Simulation summary

Q: What does HISS give for a (110) film of Ti6C5 (about 9 Å thick)?
A: The density of states within about 0.2 eV of the Fermi energy is 0.339 states/eV per atom.

Task: estimate the r2SCAN+SOC result for substitutional niobium on the aluminum site (site 2 of 3) in hexagonal Al<sub>5</sub>Mo [P6<sub>3</sub>22] (1/40 substitution).
Answer: ΔE<sub>sub</sub> 0.69 eV

Q: What does SCAN+rVV10 give for substitutional sodium on the zirconium site in monoclinic ZrSi<sub>2</sub> (zirconium disilicide) [C2/c] (1/10 substitution)?
A: The density of states within about 0.4 eV of the Fermi energy is 0.206 states/eV per atom.

Q: What does HSE06 give for Ca substituting for Ti in Ti2InN [P63/mmc] (1 in 16)?
A: The density of states within about 0.4 eV of the Fermi energy is 0.369 states/eV per atom.

Q: What does GW (G0W0@HSE06) give for Ag2Al2S3Te [C2]?
A: The computed VBM–CBM gap is 3.01 eV.

Task: estimate the r2SCAN result for CaTaNi6 [P4/mmm].
Answer: average volume per atom 12.8 Å³/atom

Task: estimate the LDA result for monoclinic RhAsP(001) surface [P2<sub>1</sub>/c] (5.5 Å thick).
Answer: work function 5.09 eV

Q: What does vdW-DF3-opt2 give for a (11-20) film of TiHf<sub>3</sub>P<sub>4</sub> (about 7 Å thick, with antimony in place of the outermost phosphorus)?
A: The computed VBM–CBM gap is 0.00 eV.

Task: estimate the HSE06 result for a neutral Fe-on-Ir antisite in FeIr4Co3 [I4/mmm] (32-atom cell) (remark: doubtful: the cells may be in different spin or electronic states, so their differences needn't come from the stated change).
Answer: density of states within about 0.4 eV of the Fermi energy 0.493 states/eV per atom, spin polarization around the Fermi energy -15.11 % and total magnetic moment per cell 54.72 Bohr magnetons

Q: What does PET-MAD-S 1.6 (machine-learned potential) give for rhombohedral WLi<sub>2</sub>NaO<sub>3</sub>F<sub>3</sub> [R3]?
A: The G<sub>H</sub> is 33.97 GPa, the E<sub>VRH</sub> is 85.07 GPa, the single-crystal elastic constant C11 is 108.3 GPa, the single-crystal elastic constant C12 is 34.84 GPa, the single-crystal elastic constant C13 is 30.16 GPa and the single-crystal elastic constant C33 is 107.7 GPa.

Q: What does HSE06 give for a neutral selenium-on-sulfur antisite (site 1 of 6) in rhombohedral Hg<sub>3</sub>Cd<sub>4</sub>S<sub>6</sub>Se [R3m] (relative to the pure elements, supercell of 42 atoms) (remark: doubtful: it includes the strain energy of another functional's geometry)?
A: The defect formation enthalpy ΔH<sub>f</sub> is 0.06 eV.

Q: What does r2SCAN give for orthorhombic Mo<sub>2</sub>WGe<sub>6</sub>(100) surface [Fmmm] (7.0 Å thick)?
A: The specific surface energy is 1.81 J/m2.

Task: estimate the HSE06 result for rhombohedral Ga<sub>2</sub>Al<sub>3</sub>Zn<sub>3</sub> [R-3m] (remark: doubtful: it relaxed to a cell whose proportions differ from the given one's by over 8%).
Answer: computed VBM–CBM gap 0.00 eV

Q: What does r2SCAN give for Cu substituting for Cr in CrRh2Sb [I4/mmm] (1 in 8)?
A: The ΔE<sub>sub</sub> is 0.24 eV.

Q: What does optPBE-vdW give for a neutral vacant germanium site (site 3 of 5) in orthorhombic Si<sub>8</sub>CGe<sub>7</sub> [Pmm2] (32 atoms per supercell)?
A: The computed E<sub>gap</sub> (HOMO-LUMO) is 0.000 eV.

Q: What does MACE-MPA-0+D3(BJ) (machine-learned potential) give for a sheet of WMoSe2Te2 [Cm] (2 layers)?
A: The cleavage energy E<sub>cl</sub> is 0.50 J/m2.

Task: estimate the r2SCAN result for YZrTiNi9 [R3m].
Answer: average volume per atom 13.0 Å³/atom

Task: estimate the LDA result for Br substituting for Se (next to 1 Ag and 3 Pt) in Pt2AgSe4 [P2/m] (1 in 16) (remark: doubtful: it includes the strain energy of another functional's geometry).
Answer: ΔE<sub>sub</sub> 0.54 eV

Q: What does GAM give for hexagonal Al<sub>3</sub>Cu<sub>2</sub>PtZr<sub>3</sub> [P-62m]?
A: The computed VBM–CBM gap is 0.00 eV.

Task: estimate the r2SCAN+D3(BJ) result for a sheet of Hf2ZrTiSe8 [P2] (2 layers).
Answer: IP 5.76 eV

Q: What does HISS give for the (110) surface of NiTeO4 [Imma] (8.5 Å film) (remark: not the ground state)?
A: The maximum local spin moment is 1.105 Bohr magnetons.

Task: estimate the HSE06 result for a neutral silicon-on-zinc antisite (site 3 of 3) in tetragonal Zn<sub>4</sub>Sr<sub>2</sub>GeSi<sub>3</sub> [P-4m2] (relative to the pure elements, supercell of 30 atoms) (remark: doubtful: it includes the strain energy of another functional's geometry).
Answer: defect formation enthalpy ΔH<sub>f</sub> 0.61 eV

Task: estimate the BEEF-vdW result for orthorhombic Cu<sub>4</sub>Co<sub>10</sub>VTa [Cmmm] (remark: doubtful: it includes the strain energy of another functional's geometry).
Answer: ΔH<sub>f</sub> 0.06 eV/atom

Measurements on CuRbC2 (P4/mmm) find a = 4.465 Å (X-ray powder diffraction).
Q: What does HSE06 give for β-CuRbC<sub>2</sub>?
A: The unit-cell parameter a is 4.567 Å, the c-axis lattice parameter is 4.960 Å, the theoretical density is 2.777 g cm⁻³, the nearest-neighbor distance averaged over all atoms is 1.908 Å and the minimum atomic pair distance r<sub>min</sub> is 1.242 Å.

Q: What does PBEsol give for tetragonal Pt<sub>14</sub>MnNb [P4/mmm]?
A: The density of states within about 0.4 eV of the Fermi energy is 1.022 states/eV per atom, the spin polarization around the Fermi energy is 9.19 % and the maximum local spin moment is 3.693 Bohr magnetons.

Task: estimate the PBEsol+D3(BJ) result for substitutional nitrogen on the oxygen site (site 2 of 2) in orthorhombic Sn<sub>2</sub>CaO<sub>3</sub> [Pnma] (N doping level: 8.33%).
Answer: total magnetic moment per cell 1 Bohr magnetons and maximum local spin moment 0.282 Bohr magnetons

Task: estimate the WC result for a neutral Sn interstitial in ZrTi6Sn4 [R-3m] (33-atom cell).
Answer: density of states within about 0.4 eV of the Fermi energy 0.952 states/eV per atom

Task: estimate the r2SCAN result for substitutional gadolinium on the barium site (10-fold site) in monoclinic BaIrO<sub>3</sub> (barium iridate) [C2/c] (1/6 substitution) (remark: doubtful: it includes the strain energy of another functional's geometry).
Answer: ΔE<sub>sub</sub> -1.37 eV

Q: What does PBEsol give for a neutral vacant zinc site (site 2 of 4) in trigonal Zn<sub>8</sub>Zr<sub>3</sub>Hf [P3m1] (36 atoms per supercell)?
A: The density of states within about 0.4 eV of the Fermi energy is 0.962 states/eV per atom.

Q: What does r2SCAN give for Co3Si [Pm-3m]?
A: The ΔH<sub>f</sub> is -0.15 eV/atom.

Q: What does r2SCAN+D4 give for rhombohedral AlCdSbSe(11-20) surface [R3m] (19.5 Å thick)?
A: The IP is 5.31 eV.

Q: What does r2SCAN+D4 give for the (10-11) surface of Au3Al2 [R-3m] (10.5 Å film)?
A: The work function is 4.58 eV.